Calculated properties

## CuZr (space group Cmcm, no. 63)
PBEsol results
average volume per atom: 16.9 Å3/atom

## WMo4As4P (space group Cm), +1.6% biaxial strain in the (001) plane
PBEsol results
average volume per atom: 15.8 Å3/atom

## CdHgTe2 (space group P3m1, no. 156)
PBEsol results
average volume per atom: 34.6 Å3/atom

## SiO2 (space group Pccn)
PBEsol results
average volume per atom: 13.8 Å3/atom
lab value: SiO2 (P3121): volume = 12.58 Å³/atom (diffraction)

## Si2GeSn (space group R3m), +3% biaxial strain in the (10-10) plane
PET-MAD-S 1.6 (machine-learned potential) results
average volume per atom: 25.2 Å3/atom

## HfSiO4 (space group P-4m2, no. 115)
PBE results
average volume per atom: 10.5 Å3/atom
lab value: HfSiO4 (I41/amd): volume = 10.73 Å³/atom (diffraction)

## La2Cu2Ag (space group P4/mbm)
MACE-MPA-0 (machine-learned potential) results
average volume per atom: 23.8 Å3/atom

## BC8 Sn
GFN1-xTB (tight binding) results
average volume per atom: 30.0 Å3/atom
lab value: Sn (I41/amd): volume = 27.05 Å³/atom (diffraction)